[PBEsol, from the optical spectrum] In1 N4 Nb3 in Pm-3m, wavelength: 633, thickness: 10: free-carrier plasma frequency ω_p = 7.34 eV
[r²SCAN, from the optical spectrum] MnFe2Co3 in P4/mmm: free-carrier plasma frequency ω_p = 4.76 eV
[r²SCAN, from the optical spectrum] Fe5 Ga3 in Cmmm: free-carrier plasma frequency ω_p = 5.48 eV
[r²SCAN, from the optical spectrum] Ca3 Ni1 Sn3 in C2/m, wavelength: 633, thickness: 10: free-carrier plasma frequency ω_p = 2.93 eV
[r²SCAN, from the optical spectrum] Li2 Nb4 O13 Sr3 in I4/mmm: free-carrier plasma frequency ω_p = 2.95 eV
[PBEsol, from the optical spectrum] Be2 Hf1 in P6/mmm, wavelength: 555, thickness: 200: free-carrier plasma frequency ω_p = 5.20 eV
[r²SCAN+D4, from the optical spectrum] TiTeSe in C2/m: free-carrier plasma frequency ω_p = 1.77 eV
[r²SCAN, from the optical spectrum] B2 nickel monosilicide: free-carrier plasma frequency ω_p = 5.88 eV; vs expt.: NiSi (Pnma): plasma energy = 3.8 eV (Drude fit to optical constants)
[r²SCAN, from the optical spectrum] Au2 Mg3 Tm1 in P-62m: free-carrier plasma frequency ω_p = 3.33 eV
[r²SCAN, from the optical spectrum] Au2 In1 Tm2 in P4/mbm: free-carrier plasma frequency ω_p = 4.25 eV
[r²SCAN, from the optical spectrum] Sc4ZrN4 in I4/m: free-carrier plasma frequency ω_p = 3.33 eV
[PBEsol, from the optical spectrum] C1 Ti1 Zr1 in Imma, wavelength: 633, thickness: 10: free-carrier plasma frequency ω_p = 2.28 eV
[r²SCAN, from the optical spectrum] rhombohedral nickel carbide: free-carrier plasma frequency ω_p = 3.69 eV
[r²SCAN, from the optical spectrum] Na2ZnIn3 in Cm: free-carrier plasma frequency ω_p = 4.45 eV
[r²SCAN, from the optical spectrum] Sc2TiN3 in P-3m1: free-carrier plasma frequency ω_p = 4.39 eV
[r²SCAN+rVV10, from the optical spectrum] Bi4 Sn2 Tl3 in Cccm: free-carrier plasma frequency ω_p = 5.47 eV